{"formula": "Sn3SSe3Te2", "case": "As substituting for Se (site 3 of 3) in a sheet, 16.7% As", "xc": "rSCAN", "remark": "doubtful: the k-mesh, or the interpolation on it, may be too coarse", "electron work function [eV]": 5.78}
{"formula": "Pt2GeSi", "case": "(100) film, about 8 Å thick ({110} on the underlying tetragonal axes), with Sn for the outermost Ge", "xc": "RPBE", "electron work function [eV]": 4.09}
{"formula": "hexagonal Cu₃Sn", "sg": "P6₃/mmc", "case": "(0001) surface, 6.4 Å thick layer", "xc": "GGA-PBEsol", "electron work function [eV]": 4.64}
{"formula": "TaSiC₂", "case": "(112̄0) surface slab, ca. 10 Å thick, in the ordered crystal's own setting, outermost Ta sites occupied by Nb", "xc": "r2SCAN+SOC", "electron work function [eV]": 3.90}
{"formula": "rhombohedral Li₃Ga₂", "sg": "R3̄m", "case": "(0001) surface, 4.6 Å thick layer", "xc": "GGA-PBE", "electron work function [eV]": 2.79}
{"formula": "orthorhombic thorium digermanide (ThGe₂)", "sg": "Cmmm", "case": "(100) surface, 4.0 Å thick layer", "xc": "r²SCAN", "electron work function [eV]": 4.86}
{"formula": "trigonal HfNbCN", "sg": "P3m1", "case": "(112̄0) surface, 6.2 Å thick layer", "xc": "GGA-PBEsol", "electron work function [eV]": 3.85}
{"formula": "orthorhombic WMo", "sg": "Imma", "case": "(010) surface, 4.4 Å thick layer", "xc": "GGA-PBE", "electron work function [eV]": 4.63}
{"formula": "cubic indium (In)", "sg": "Im3̄m", "case": "(110) surface, 7.9 Å thick layer", "xc": "DFT-LDA", "electron work function [eV]": 4.03, "lab value": "In (I4/mmm): work function 4.06 eV (photoemission)"}
{"formula": "AuCuSn₂", "case": "(101̄0) surface slab, roughly 7 Å in thickness, outermost Sn sites occupied by Ge", "xc": "r²SCAN", "electron work function [eV]": 4.50}
{"formula": "tetragonal CoNi", "sg": "P4/mmm", "case": "(110) surface, 6.9 Å thick layer", "xc": "GGA-PBEsol", "electron work function [eV]": 4.89}
{"formula": "Nb2CS2", "case": "sheet", "xc": "BLYP", "electron work function [eV]": 5.35}
{"formula": "NiCuAl", "case": "(110) surface slab, roughly 12 Å in thickness, outermost Al sites occupied by In", "xc": "GGA-PBEsol", "electron work function [eV]": 4.42}
{"formula": "cubic niobium metal (Nb)", "sg": "Im3̄m", "case": "(110) surface, 4.7 Å thick layer", "xc": "revPBE", "electron work function [eV]": 4.29, "lab value": "work function 4.63 eV ((110) face)"}
{"formula": "monoclinic MoReSe₄", "sg": "Cm", "case": "atomically thin sheet, thickness 1 layer", "xc": "PBE+D3(BJ)", "electron work function [eV]": 4.31}
{"formula": "rhombohedral yttrium monochloride (YCl)", "sg": "R3̄m", "case": "atomically thin sheet, thickness 1 layer", "xc": "DFT-LDA", "electron work function [eV]": 5.06}
{"formula": "YScN₂", "case": "(100) surface slab, ~8 Å thick ({110} of the parent cubic lattice)", "xc": "GGA-PBEsol", "electron work function [eV]": 2.48}
{"formula": "MoP", "sg": "P-6m2", "case": "(11-20) surface, 4.8 Å film", "xc": "WC", "electron work function [eV]": 4.78}
{"formula": "monoclinic Na₆ZnSn₂", "sg": "C2/m", "case": "(010) surface, 8.2 Å thick layer", "xc": "GGA-PBE", "electron work function [eV]": 3.14}
{"formula": "titanium digermanide (TiGe₂)", "case": "(010) surface slab, roughly 11 Å in thickness, outermost Ge sites occupied by Al", "xc": "GGA-PBE", "electron work function [eV]": 4.42}
{"formula": "LuN", "case": "(001) film, about 10 Å thick, with Ti for the outermost Lu", "xc": "PW91", "electron work function [eV]": 3.44}
{"formula": "Mo₃ReS₈", "case": "atomically thin sheet", "xc": "GGA-PBE", "electron work function [eV]": 4.37}
{"formula": "rhodium germanide (RhGe)", "case": "(001) surface slab, roughly 10 Å in thickness, outermost Ge sites occupied by As", "xc": "PBEsol+SOC", "electron work function [eV]": 4.95}
{"formula": "monoclinic WMoC₂S₂", "sg": "Cm", "case": "(010) surface, 3.7 Å thick layer", "xc": "GGA-PBE", "electron work function [eV]": 5.22}
{"formula": "rhombohedral tetraindium tritelluride (In₄Te₃)", "sg": "R3̄m", "case": "(101̄1) surface, 3.7 Å thick layer", "xc": "DFT-LDA", "electron work function [eV]": 4.55}
{"formula": "Zr2Zn", "case": "(100) film, about 8 Å thick", "xc": "WC", "electron work function [eV]": 3.54}
{"formula": "rhombohedral antimony arsenide (SbAs)", "sg": "R3m", "case": "(112̄0) surface, 18.3 Å thick layer", "xc": "r²SCAN", "electron work function [eV]": 4.68}
{"formula": "Zr2TiN3", "sg": "I4/mmm", "case": "(001) surface, 6.8 Å film", "xc": "GGA-PBE", "electron work function [eV]": 2.13}
{"formula": "tetragonal RuCoAl₂", "sg": "P4/mmm", "case": "(110) surface, 8.2 Å thick layer", "xc": "GGA-PBE", "electron work function [eV]": 4.78}
{"formula": "tetragonal LiMgAs", "sg": "P4/nmm", "case": "(100) surface, 5.9 Å thick layer", "xc": "HSE", "electron work function [eV]": 3.78}
{"formula": "cubic MnRh", "sg": "Pm3̄m", "case": "(110) surface, 12.7 Å thick layer", "xc": "GGA-PBEsol", "electron work function [eV]": 4.60}
{"formula": "Zr₃Cd", "case": "(111) surface slab, roughly 8 angstroms thick", "xc": "GGA-PBEsol", "electron work function [eV]": 4.07}